Np4O4IBr3 (I4mm, no. 107) was studied in rev-vdW-DF2, where its a-axis length equals 5.560 Å, its c-axis length equals 16.55 Å, its theoretical density equals 8.950 g/cm^3 and its avg. NN distance r_NN equals 2.604 Å.
Within GGA-PBEsol, lanthanum manganese platinum germanide (LaMnPtGe2) (I-4m2, no. 119) is found to have an a-axis length of 4.210 Å, a c-axis length of 10.53 Å, a theoretical density of 9.501 g/cm^3, an avg. NN distance r_NN of 2.648 Å, a shortest center-to-vertex distance in the Mn coordination polyhedron of 2.499 Å and a largest Mn–ligand distance in the first coordination shell of 2.499 Å.
VHf2TaSi4 (Pmmm) (at 12 GPa) was studied in r²SCAN, where its a-axis length equals 3.580 Å, its lattice constant b equals 4.407 Å, its c-axis length equals 7.432 Å, its theoretical density equals 9.931 g/cm^3, its avg. NN distance r_NN equals 2.546 Å and its shortest center-to-vertex distance in the V coordination polyhedron equals 2.490 Å.
C6H18F2N2Pd (C2/m, no. 12) was studied in r²SCAN+rVV10, where its a-axis length equals 8.205 Å, its lattice constant b equals 7.331 Å, its c-axis length equals 7.282 Å, its theoretical density equals 2.001 g/cm^3, its avg. NN distance r_NN equals 1.172 Å and its lattice parameter β (conventional cell) equals 95.53 deg.
FeCu2 intermetallic (Fmmm, no. 69) was studied in GGA-PBEsol (remark: not the ground state), where its a-axis length equals 3.480 Å, its lattice constant b equals 3.518 Å, its c-axis length equals 11.01 Å, its theoretical density equals 9.015 g/cm^3, its avg. NN distance r_NN equals 2.474 Å and its shortest center-to-vertex distance in the Cu coordination polyhedron equals 2.474 Å.
tantalum vanadium germanide (TaVGe) (Imma, no. 74) (uniaxial strain ∥ [100]: -0.8%) was studied in r²SCAN, where its a-axis length equals 4.903 Å, its lattice constant b equals 5.180 Å, its c-axis length equals 7.056 Å, its theoretical density equals 11.29 g/cm^3, its avg. NN distance r_NN equals 2.623 Å and its shortest center-to-vertex distance in the Ge coordination polyhedron equals 2.508 Å.
Within r²SCAN, Hf3TiN2 (Amm2) is found to have an a-axis length of 3.193 Å, a lattice constant b of 7.514 Å, a c-axis length of 7.272 Å, a theoretical density of 11.64 g/cm^3, an avg. NN distance r_NN of 2.163 Å and a shortest center-to-vertex distance in the Ti coordination polyhedron of 2.111 Å.
zirconium platinum germanide (ZrPtGe2) (P4/nmm, no. 129) was studied in r²SCAN, where its a-axis length equals 3.883 Å, its c-axis length equals 9.221 Å, its theoretical density equals 10.31 g/cm^3, its avg. NN distance r_NN equals 2.698 Å, its shortest center-to-vertex distance in the Zr coordination polyhedron equals 2.834 Å and its largest Zr–ligand distance in the first coordination shell equals 3.119 Å.
Within r²SCAN, ZrTiSn2Se2 (P4mm) (at 3 GPa) is found to have an a-axis length of 3.896 Å, a c-axis length of 8.161 Å, a theoretical density of 7.164 g/cm^3, an avg. NN distance r_NN of 2.753 Å, a shortest center-to-vertex distance in the Ti coordination polyhedron of 2.715 Å and a largest Ti–ligand distance in the first coordination shell of 2.957 Å.
Ti2S3 (titanium(III) sulfide) (R-3, no. 148) (uniaxial strain ∥ [11-20]: +1.5%) was studied in r²SCAN, where its a-axis length equals 5.962 Å, its c-axis length equals 17.24 Å, its theoretical density equals 3.573 g/cm^3, its avg. NN distance r_NN equals 2.451 Å, its shortest center-to-vertex distance in the S coordination polyhedron equals 2.445 Å and its largest S–ligand distance in the first coordination shell equals 2.486 Å. In the lab, unstrained Ti2S3 (hexagonal) shows a density of 3.56 g/cm³.
Ca5Pb4Al intermetallic (P4/mmm, no. 123) (external pressure of 2 GPa) was studied in r²SCAN (remark: doubtful: the k-mesh, or the interpolation on it, may be too coarse), where its a-axis length equals 3.669 Å and its c-axis length equals 20.48 Å.
barium copper indium sulfide (BaCu3InS4) (Ama2, no. 40) was studied in r²SCAN, where its a-axis length equals 10.56 Å, its lattice constant b equals 10.76 Å, its c-axis length equals 6.681 Å, its theoretical density equals 4.997 g/cm^3 and its avg. NN distance r_NN equals 2.408 Å.
Within r²SCAN, AlB4NP4 (R3m, no. 160) (external pressure of 5 GPa) (remark: doubtful: the k-mesh, or the interpolation on it, may be too coarse) is found to have an a-axis length of 3.152 Å and a c-axis length of 40.40 Å.
Within r²SCAN, hafnium aluminum germanide (HfAlGe) (Cmcm, no. 63) is found to have an a-axis length of 3.842 Å, a lattice constant b of 14.44 Å, a c-axis length of 3.821 Å, a theoretical density of 8.710 g/cm^3 and an avg. NN distance r_NN of 2.720 Å.
MgCu2-type Mo2Hf was studied in GGA-PBEsol, where its a-axis length equals 7.490 Å, its theoretical density equals 11.71 g/cm^3 and its avg. NN distance r_NN equals 2.800 Å. In experiments on it, a = 7.555 Å (diffraction). In experiments on Mo2Hf (phase not stated), the density is 11.5 g/cm³ (approximate).
Within r²SCAN, lutetium copper silicide (LuCu2Si) (Cmcm, no. 63) ((100)-plane biaxial strain: -1%) is found to have an a-axis length of 3.968 Å, a lattice constant b of 9.691 Å, a c-axis length of 6.366 Å, a theoretical density of 8.958 g/cm^3, an avg. NN distance r_NN of 2.534 Å and a shortest center-to-vertex distance in the Lu coordination polyhedron of 2.786 Å.
Within r²SCAN, AuCu5 intermetallic (Pmmn, no. 59) (uniaxial strain ∥ [001]: +0.75%) is found to have an a-axis length of 3.613 Å, a lattice constant b of 7.885 Å, a c-axis length of 5.304 Å, a theoretical density of 11.31 g/cm^3, an avg. NN distance r_NN of 2.547 Å and a shortest center-to-vertex distance in the Au coordination polyhedron of 2.630 Å.
Within r²SCAN, La3IrNi2Pb3 intermetallic (P-62m, no. 189) ((0001)-plane biaxial strain: -1.5%) is found to have an a-axis length of 7.503 Å, a c-axis length of 4.283 Å, a theoretical density of 10.72 g/cm^3, an avg. NN distance r_NN of 2.913 Å, a shortest center-to-vertex distance in the Ir coordination polyhedron of 2.892 Å and a largest Ir–ligand distance in the first coordination shell of 3.073 Å.
Sc2GeO4 (R-3m) was studied in r²SCAN, where its a-axis length equals 3.242 Å, its c-axis length equals 30.45 Å, its theoretical density equals 4.071 g/cm^3, its avg. NN distance r_NN equals 2.154 Å, its shortest center-to-vertex distance in the O coordination polyhedron equals 2.008 Å and its largest O–ligand distance in the first coordination shell equals 2.372 Å.
Bi2SSe2 (R3m, no. 160) was studied in r²SCAN+D3(BJ), where its a-axis length equals 4.103 Å, its c-axis length equals 28.81 Å, its theoretical density equals 7.212 g/cm^3 and its avg. NN distance r_NN equals 2.846 Å.
B2 PdMn (Pm-3m, no. 221) was studied in GGA-PBEsol (remark: not the ground state), where its a-axis length equals 3.069 Å, its theoretical density equals 9.269 g/cm^3, its avg. NN distance r_NN equals 2.658 Å, its shortest center-to-vertex distance in the Mn coordination polyhedron equals 2.658 Å and its largest Mn–ligand distance in the first coordination shell equals 2.658 Å. Experiment gives it a = 3.16 Å (β, CsCl type, approximate).
Ti3AuIn2 intermetallic (P4/mmm, no. 123) ((001)-plane biaxial strain: -3%) was studied in r²SCAN, where its a-axis length equals 2.890 Å, its c-axis length equals 12.76 Å, its theoretical density equals 8.884 g/cm^3, its avg. NN distance r_NN equals 2.869 Å, its shortest center-to-vertex distance in the In coordination polyhedron equals 2.890 Å and its largest In–ligand distance in the first coordination shell equals 3.005 Å.
Within GGA-PBEsol, CaMn2Bi2 (P-3m1) (remark: not the ground state; doubtful) is found to have an a-axis length of 4.429 Å, a c-axis length of 7.788 Å and an avg. NN distance r_NN of 2.865 Å. When CaMn2Bi2 (P-3m1) is measured, a = 4.636, c = 7.635 Å (hexagonal Ce2SO2-type, single crystal, x-ray diffraction).
Within r²SCAN, BaSbAs (P2_1/m, no. 11) (uniaxial strain ∥ [001]: -1%) is found to have an a-axis length of 4.681 Å, a lattice constant b of 4.338 Å, a c-axis length of 9.858 Å, a theoretical density of 5.655 g/cm^3, an avg. NN distance r_NN of 2.955 Å and a shortest center-to-vertex distance in the Sb coordination polyhedron of 2.898 Å.
Within r²SCAN, BaCaGeS4 (P21/m) (-2% uniaxial strain along [100]) is found to have an a-axis length of 6.520 Å, a lattice constant b of 6.783 Å, a c-axis length of 8.456 Å, a theoretical density of 3.530 g/cm^3, an avg. NN distance r_NN of 2.413 Å and a shortest center-to-vertex distance in the Ca coordination polyhedron of 2.827 Å.
magnesium mercury zinc sulfide (Mg2HgZnS4) (R3m, no. 160) (R3m chemical order, 40% hetero-pairs) was studied in HSE, where its a-axis length equals 4.007 Å, its c-axis length equals 39.28 Å, its theoretical density equals 4.038 g/cm^3 and its avg. NN distance r_NN equals 2.428 Å.
Within r²SCAN, VNbWRu3 intermetallic (P4mm, no. 99) ((001)-plane biaxial strain: +1.6%) is found to have an a-axis length of 2.964 Å, a c-axis length of 10.21 Å, a theoretical density of 11.68 g/cm^3, an avg. NN distance r_NN of 2.622 Å, a shortest center-to-vertex distance in the Ru coordination polyhedron of 2.506 Å and an ε_zz (z normal to the (001) plane) of -1.584 %.
Within r²SCAN, Nb6WPd intermetallic (I4/mmm, no. 139) is found to have an a-axis length of 4.606 Å, a c-axis length of 13.08 Å, a theoretical density of 10.14 g/cm^3 and an avg. NN distance r_NN of 2.809 Å.
Sn3HfSSe7 (P3m1, no. 156) was studied in r²SCAN+D3(BJ), where its a-axis length equals 3.785 Å, its c-axis length equals 24.77 Å, its theoretical density equals 6.047 g/cm^3 and its avg. NN distance r_NN equals 2.678 Å.
Cr7Ga3 intermetallic (C2/m, no. 12) was studied in GGA-PBEsol (remark: doubtful), where its a-axis length equals 12.81 Å, its lattice constant b equals 4.009 Å, its c-axis length equals 5.056 Å, its theoretical density equals 7.638 g/cm^3, its avg. NN distance r_NN equals 2.436 Å and its lattice parameter β (conventional cell) equals 106.3 deg.
Within r²SCAN, lanthanum iron palladium germanide (La2FePdGe4) (Amm2, no. 38) (ferromagnetic) is found to have an a-axis length of 4.334 Å, a lattice constant b of 4.453 Å, a c-axis length of 17.17 Å, a theoretical density of 7.324 g/cm^3 and an avg. NN distance r_NN of 2.641 Å.
CoN (cobalt mononitride) (F-43m, no. 216) was studied in r²SCAN, where its a-axis length equals 4.220 Å, its theoretical density equals 6.448 g/cm^3, its avg. NN distance r_NN equals 1.827 Å and its minimum pair distance r_min around Co sites equals 1.827 Å. In the lab, it shows a = 4.297 Å (zincblende).